Simulation summary

rhombohedral In$_7$N$_3$Sb$_4$ in No. 146 (2 GPa) was studied in HISS+SOC (remark: doubtful), where its computed minimum direct band gap equals 0.373 eV. rhombohedral CaNiF$_6$ in No. 148 (+4.5% uniaxial strain parallel to [1$\bar{1}$00]) was studied in DFT-HSE06, where its computed minimum direct band gap equals 4.385 eV. Within DFT-HSE06, Zn6S5O in Pm is found to have a computed minimum direct band gap of 2.146 eV. Within GW (G0W0@r2SCAN), stannite-type Cu$_2$HgSiTe$_4$ (+1.6% uniaxial strain parallel to [100]) is found to have a computed minimum direct band gap of 0.450 eV. tetragonal MgHgZn$_2$S$_4$ in No. 121 (in the MgHgZn$_2$Se$_4$ lattice) was studied in DFT-HSE06, where its computed minimum direct band gap equals 2.137 eV. Within WC, RbK2LaBr6 (rubidium potassium lanthanum bromide) in No. 146 is found to have a computed minimum direct band gap of 4.016 eV. Within DFT-r2SCAN, triclinic ScPOTeSe$_2$ in No. 1 (in the AlPOTeSe$_2$ lattice) is found to have a computed minimum direct band gap of 1.269 eV. Within TPSSh, trigonal GaAlAsSb in No. 156 (6 GPa) is found to have a computed minimum direct band gap of 1.150 eV. Within BLYP, bixbyite yttrium oxide is found to have a computed minimum direct band gap of 4.401 eV. As measured, Y2O3 (Ia-3) has a band gap of 5.6 eV (approximate value). In3AlSe6 in R3 (-1.5% biaxial strain in the (0001) plane) was studied in r2SCAN+SOC, where its computed minimum direct band gap equals 0.356 eV. SrCu2SiSSe3 in P1 was studied in DFT (LDA), where its computed minimum direct band gap equals 1.154 eV. Rb2AsAgCl6 in Fm-3m (on the lattice of Rb2ScAgCl6) was studied in DFT-HSE06, where its computed minimum direct band gap equals 3.300 eV. trigonal InGa$_5$P$_4$As$_2$ in No. 156 (in the InAl$_5$P$_4$As$_2$ lattice) was studied in evGW0@r2SCAN, where its computed minimum direct band gap equals 1.367 eV. Within DFT-r2SCAN, orthorhombic Cd$_2$Be$_2$S$_3$Se in No. 38 is found to have a computed minimum direct band gap of 2.017 eV. Within DFT-r2SCAN, rhombohedral Ge$_2$STe in No. 160 (2 GPa) is found to have a computed minimum direct band gap of 0.528 eV. monoclinic HfPbGe$_2$O$_8$ in No. 10 was studied in DFT-HSE06, where its computed minimum direct band gap equals 2.140 eV. Li2Ba2ZrS5 in C2/m was studied in DSH, where its computed minimum direct band gap equals 2.827 eV. Within DD-RSH-CAM, trigonal CoAg$_3$C$_6$P$_6$ in No. 162 is found to have a computed minimum direct band gap of 2.766 eV. MgZnS2 in R3m was studied in DSH, where its computed minimum direct band gap equals 4.386 eV. ZnSnF6 in R-3 was studied in DD-RSH-CAM, where its computed minimum direct band gap equals 10.76 eV. Within PBEsol+D3(BJ), monoclinic Na$_2$CuGaF$_6$ in No. 12 is found to have a computed minimum direct band gap of 2.531 eV. Within DFT (LDA), tetragonal LaZr$_2$NbO$_8$ in No. 82 is found to have a computed minimum direct band gap of 3.656 eV. Within DD-PBE0, AlB4N5 in R3m (+1% biaxial strain in the (0001) plane) is found to have a computed minimum direct band gap of 6.029 eV. orthorhombic Ga$_2$Al$_3$P$_4$As in No. 44 was studied in r2SCAN+D4, where its computed minimum direct band gap equals 1.865 eV. Within mBEEF, rhombohedral magnesium telluride (MgTe) in No. 160 is found to have a computed minimum direct band gap of 3.433 eV. When MgTe (F-43m) is measured, the band gap is 3.6 eV. Within DFT-PBEsol, CaWO4 in I41/a (+1.5% shear strain between [001] and [110]) is found to have a computed minimum direct band gap of 4.093 eV. Within rVV10, Ga3TeSe2 in Cm is found to have a computed minimum direct band gap of 0.163 eV. Within evGW0@r2SCAN, monoclinic silver diphosphide (AgP$_2$) in No. 14 (biaxially strained by +2% in the (100) plane) is found to have a computed minimum direct band gap of 1.299 eV. Within DFT-HSE06, monoclinic Pb$_3$S$_2$Se in No. 15 (biaxially strained by -2.4% in the (001) plane) is found to have a computed minimum direct band gap of 0.704 eV, an E(ε) − E(0) of 8.454 meV/atom and a mean biaxial stress (tension positive) of -2.091 GPa. Within SOGGA11-X, triclinic CaBr$_3$ in No. 2 (in the SrBr$_3$ lattice) is found to have a computed minimum direct band gap of 4.406 eV. Within r2SCAN50, trigonal InAl$_3$P$_3$Sb in No. 156 is found to have a computed minimum direct band gap of 3.165 eV. tetragonal MgCd$_4$Se$_5$ in No. 119 (in the MgCd$_4$S$_5$ lattice) was studied in MGGAC, where its computed minimum direct band gap equals 2.467 eV.